Computed values

PbSn2Se3 in P-3m1, #164, uniaxial strain ε = -4.5% along [0001]
functional: SevenNet-l3i5 (machine-learned potential)
average volume per atom: 28.2 Å³ per atom

B2 AuZn in Pm-3m
functional: CHGNet 0.3.0 (machine-learned potential)
average volume per atom: 16.3 Å³ per atom
experiment: volume = 16.23 Å³/atom (diffraction)

Pb5S2SeTe2 in R3m, #160
functional: MACE-MPA-0 (machine-learned potential)
average volume per atom: 33.5 Å³ per atom

Li2TaSbO6 in P4/m, #83
functional: DFT-PBE
average volume per atom: 11.6 Å³ per atom